CsGaHP3O10 (C2): theory against experiment

### Volume
| source | value | notes |
|---|---|---|
| r²SCAN | 14.34 Å³/atom | calculated |
| experiment | 14.22 Å³/atom | 295 K, diffraction |